First-principles data

GGA-PBEsol run on In6Al3GaP10 (Pm, no. 6), (100) biaxial strain, ε = -1.5% finished: hole mass (harmonic mean over directions) = 0.224 m_e, energy relative to the unstrained cell = 5.079 meV/atom, mean in-plane stress, positive in tension = -2.332 GPa
DD-r2SCANH run on C14H16N2O6 (P-1, no. 2), under an applied pressure of 4 GPa finished: calculated smallest direct gap = 3.028 eV
GGA-PBEsol run on CdMg7S6Se2 (P3m1, no. 156), (0001)-plane biaxial strain: +3%, cell clamped out of plane finished: mean electron effective mass = 0.24 electron masses
GW (G₀W₀@r2SCAN) run on SnSi5 (Fmm2, no. 42) finished: calculated smallest direct gap = 0.587 eV
rVV10 run on C7H8Se (P21, no. 4), under an applied pressure of 0.5 GPa finished: volume = 10 Å³ per atom
r²SCAN run on MnFe2PdNi2 (P4mm, no. 99) finished: lattice constant a = 2.663 Å, lattice constant c = 10.51 Å, density = 8.697 g/cm³, mean distance to the nearest neighbour = 2.533 Å
LAK run on BiTiO3 (R-3c) finished: density of states within about 0.2 eV of the Fermi level = 0.378 states/eV per atom
r²SCAN run on Hf2PtNiSi4 (Pm, no. 6), (001)-plane biaxial strain: +1.5%, cell clamped out of plane finished: density of states within about 0.2 eV of the Fermi level = 0.274 states/eV per atom, energy relative to the unstrained cell = 7.856 meV/atom, mean in-plane stress, positive in tension = 5.509 GPa
GGA-PBEsol run on Ta2CrSi2C5 (P3m1, no. 156) (remark: doubtful) finished: formation energy = 0.1 eV per atom
PET-MAD-S 1.6 (machine-learned potential) run on PtB (platinum monoboride) (Cmcm, no. 63) finished: volume = 11 Å³ per atom [observed: PtB (P63/mmc): volume 9.91 Å³/atom (diffraction)]
PBEsol+D3(BJ) run on Rb3SbF6 (R3, no. 146), (0001) biaxial strain, ε = -2% (remark: doubtful) finished: hole mass (harmonic mean over directions) = 8.454 m_e
r2SCAN+rVV10 run on C14H14N4O4 (P-1), at 0.5 GPa finished: volume = 9 Å³ per atom [observed: C14H14N4O4 (P-1) at ambient pressure: volume 9.93 Å³/atom (298 K, diffraction)]